First-principles data

According to PBE+U, weberite-type Ag2NiGaF7 has a net magnetization of 0.00 Bohr magnetons per atom. At the HSE06@PBE level, monoclinic ordered In0.25Ga0.75N [Pm] shows a calculated direct band gap of 1.897 eV. As measured, In0.25Ga0.75N (alloy, wurtzite, P63mc) has a band gap of 2.71 eV (film, spectroscopic ellipsometry). According to MACE-MPA-0 (machine-learned potential), tetragonal Li2MnCoP2 [P-4m2] (-0.5% equibiaxial strain in (001)) has a cell volume per atom of 13.3 Å³ per atom. At the MACE-MPA-0 (machine-learned potential) level, hcp Au [P63/mmc] ([1-100], [0001] shear strain component = +5.4%) (remark: without LO-TO splitting) shows a highest-frequency Γ mode without LO–TO splitting of 133 cm⁻¹. At the MACE-MPA-0 (machine-learned potential) level, ε-Ti2N [P42/mnm] (-1.5% uniaxial strain along [100]) shows a wavenumber of the lowest-lying optical phonon at the Brillouin zone centre (negative if imaginary) of 102.2 cm⁻¹. At the PBE level, monoclinic ordered In0.75Ga0.25P [Cm] (-0.5% equibiaxial strain in (100)) shows a calculated Eg of 0.51 eV. When In0.75Ga0.25P (P63mc) is measured, the band gap is 1.6 eV (nanostructure, 10 K, photoluminescence assigned to band-to-band emission). At the PET-OMat-S (machine-learned potential) level, monoclinic VSi5C5Sn [Cm] shows a K0 of 165 GPa. According to PBEsol, tetragonal NbRu [P4/mmm] (-1% [110] uniaxial strain) has a mean density of states in a window of roughly ±0.2 eV centred on EF of 1.147 states/eV per atom, a ⟨vF⟩ of 4.712 10⁵ m/s, an E_strain of 0.918 meV atom⁻¹ and a σ (uniaxial, tension positive) of -1.682 GPa. According to PBE, orthorhombic TaNb5P6 [Pmm2] has a mean density of states in a window of roughly ±0.4 eV centred on EF of 0.282 states/eV per atom. At the PBE level, orthorhombic Hf2ZrSiO8 [Amm2] shows a me* of 1.07 m0. According to r²SCAN, tetragonal Rb2KTaO8 [I-42m] has a calculated Eg of 3.80 eV. At the PBEsol level, tetragonal ScPO4 [I-4] shows an E_form of -2.91 eV atom⁻¹. At the PBE0@PBE level, a two-dimensional crystal of In3Al2GaSe6 (strained +1.5% along both in-plane axes) shows a calculated direct band gap of 3.225 eV. At the SevenNet-l3i5 (machine-learned potential) level, orthorhombic Ni2AuIn3 [Cccm] shows an E_form of -0.16 eV atom⁻¹. At the PBEsol level, a two-dimensional crystal of ZnBi2Te4 (constrained to the MnBi2Te4 lattice) shows an E_vac − E_CBM of 4.53 eV. At the PBE level, rhombohedral CdZnSn2O6 [R3] (remark: doubtful: it includes the strain energy of another functional's geometry) shows an E_form of -1.45 eV atom⁻¹. According to GFN1-xTB (tight binding), trigonal InGa2P3 [P3m1] (-3% [0001] uniaxial strain) has an E_strain of 7.723 meV atom⁻¹ and a σ (uniaxial, tension positive) of -3.553 GPa. According to PBEsol, rhombohedral CuTaO3 [R-3c] has a Debye temperature derived from elastic moduli of 382.4 K. At the r²SCAN level, triclinic Ba3SrMo4O16 [P1] (-0.75% equibiaxial strain in (010)) shows a calculated direct band gap of 4.417 eV. According to HSE06, cubic Eu3CdO4 [Pm-3m] has a calculated Eg of 0.00 eV. According to PBEsol, hexagonal Ru4GeV [P-6] (remark: doubtful: it includes the strain energy of another functional's geometry) has an E_form of 0.07 eV atom⁻¹. At the GFN1-xTB (tight binding) level, GeCSi10 [Cm] (+2.25% shear strain between [010] and [001]) shows a calculated direct band gap of 0.169 eV. At the revPBE level, tetragonal HfZr2O6 [I4/mmm] shows a calculated Eg of 3.49 eV. At the LDA level, trigonal Ti4Nb2CN [P-3m1] shows a mean density of states in a window of roughly ±0.2 eV centred on EF of 0.938 states/eV per atom. According to HSE06@PBE, monoclinic ordered In0.5Al1.5S3 [Cm] has a calculated Eg of 2.37 eV. At the WC level, PbCdH4 [P4/mmm] (at 8 GPa) shows a mean density of states in a window of roughly ±0.2 eV centred on EF of 0.093 states/eV per atom. At the GFN1-xTB (tight binding) level, SnGe [F-43m] (at 6 GPa) shows a cell volume per atom of 26.2 Å³ per atom. According to PBEsol, trigonal ordered Ga0.5Al0.5Sb [P3m1] has a calculated direct band gap of 0.171 eV. According to r²SCAN, orthorhombic Ba3Ti2SnO9 [Amm2] (remark: doubtful: it includes the strain energy of another functional's geometry) has an E_form of -3.06 eV atom⁻¹. At the RPBE level, Cu2O [Pn-3m] (remark: without LO-TO splitting) shows a highest-frequency Γ mode without LO–TO splitting of 584 cm⁻¹. When Cu2O (Pn-3m) is measured, the highest zone-centre phonon is 605 cm⁻¹ (cuprite, single crystal, infrared reflectance with Kramers-Kronig transformation). At the PBEsol level, tetragonal Cu2ZnHfS4 [I-4] (+2% uniaxial deformation along [110], cell otherwise fixed) shows an E_strain of 2.508 meV atom⁻¹ and a σ (uniaxial, tension positive) of 2.230 GPa. At the r²SCAN level, tetragonal CdSnMgO3 [P4mm] (under an applied pressure of 6 GPa) shows a calculated direct band gap of 1.517 eV.